DFT results

When rock-salt TaC in Fm-3m (-2% uniaxial strain along [111]) is calculated with PBE, the mean atomic volume is 11.1 Å3/atom. Experiment gives unstrained TaC (Fm-3m) a volume of 11.04 Å³/atom (diffraction).